Computed values

DFT-PBE run on Nb2Ta2CN3 (space group No. 156), Va_Ta^0 (next to 6 N), 32-atom cell finished: DOS within ~0.4 eV of E_F = 0.353 states/eV per atom
DFT-r2SCAN run on NbW2Mo2 (space group Cm), (010) surface, 9.0 Å film finished: vacuum work function = 4.61 eV
DFT-r2SCAN run on MnNi (10-10) (space group No. 166), 6.3 Å film (remark: doubtful) finished: DOS within ~0.2 eV of E_F = 1.556 states/eV per atom
DFT-PBE run on SnPtS (space group No. 198), As_S, 1 in 8 (remark: doubtful: it includes the strain energy of another functional's geometry) finished: substitution energy = 1.04 eV
DFT-PBE run on ordered Sn0.5Ge0.5 (110) (space group No. 216), 11.0 Å film, hydrogen-capped finished: ionisation energy = 4.48 eV
DFT-PBEsol run on kalsilite (AlKSiO4) (space group No. 173), Va_Al^0, 42-atom cell finished: avg. 1NN radial relaxation around the defect (+ outward, − inward) = 0.284 Å, largest host-atom relaxation distance = 0.404 Å
DFT-PBEsol run on B2 FeCo (110) (space group No. 221), 7.9 Å film finished: magnetization M = 2.23 μ_B/atom
DFT-PBE run on Au2Nb3 (001) (space group No. 139), 22.7 Å film finished: vacuum work function = 4.75 eV
DFT (LDA) run on rhombohedral MoS2, free-standing 2D crystal, 4 layers finished: calculated min. direct gap = 1.598 eV
HSEsol run on Cu2O (111) (space group No. 224), 12.2 Å film finished: CBM depth below vacuum = 3.90 eV; vs lab value: Cu2O (Pn-3m): electron affinity 3.1 eV (approximate value)
DFT-PBE run on ordered Ge0.375Si0.625 (space group No. 160), Va_Ge^0 (site 2 of 3), 32-atom cell finished: avg. 1NN radial relaxation around the defect (+ outward, − inward) = -0.108 Å, largest host-atom relaxation distance = 0.347 Å
DFT-PBEsol run on AuPt (10-10) (space group No. 166), 5.7 Å film finished: mean NN distance = 2.702 Å, distance between the top and bottom atomic planes of the slab = 4.599 Å, minimum nearest-neighbour distance = 2.620 Å
DFT-PBE run on Ag8YCs (010) (space group No. 12), 7.1 Å film finished: E_surf = 0.51 J/m²
PET-OMat-S (machine-learned potential) run on Sc2BC2 (space group No. 139), Va_C^0, 25-atom cell, from the pure elements finished: formation energy = 1.71 eV
DFT-HSE06 run on β-NaS, P_S, under +1% of biaxial strain in the (0001) plane, 1 in 16 finished: calculated maximum bandgap in the neighbourhood of the Fermi energy = 1.314 eV, calculated energy separation between the highest filled and lowest empty states = 0.000 eV, net spin magnetisation per cell = 1 Bohr magnetons, maximum spin magnetic moment on a single atom = 0.282 Bohr magnetons
DFT-PBEsol run on MoWNbSi6 (space group No. 42), O_i^0, 27-atom cell, from the pure elements (remark: doubtful: it includes the strain energy of another functional's geometry) finished: formation energy = 1.01 eV
DFT-r2SCAN run on Cd6Se5Te (space group No. 156), Te_Se^0 (site 5 of 5), 36-atom cell, from the pure elements finished: formation energy = 0.45 eV
PBE0@PBE run on orthorhombic MoO3, free-standing 2D crystal, 1 layer finished: calculated min. direct gap = 4.997 eV; vs lab value: MoO3 (orthorhombic alpha-MoO3, Pnma): smallest direct gap 3.2 eV (nanostructure, diffuse reflectance spectroscopy)
DFT-PBEsol run on ordered Mg0.5Zn0.5O (space group No. 156), Cu_Zn (site 1 of 2), 1 in 8 finished: net spin magnetisation per cell = 0.999 Bohr magnetons, maximum spin magnetic moment on a single atom = 0.567 Bohr magnetons
DFT-HSE06 run on Sb4SeSTe4 (space group Pm), sheet, 2 layers finished: calculated min. direct gap = 0.781 eV
DFT-PBE run on rocksalt CaSe (001), 5.9 Å film finished: E_surf = 0.35 J/m²
DFT-PBEsol run on ordered Mg0.5Cd0.5Te (11-20) (space group No. 156), 6.9 Å film finished: CBM depth below vacuum = 3.44 eV
rev-vdW-DF2 run on Si4C3Ge (space group Amm2) finished: DOS within ~0.4 eV of E_F = 0.105 states/eV per atom
DFT-r2SCAN run on ordered Ge0.5Sn2.5N4 (space group No. 6) finished: CBM effective mass = 0.14 m0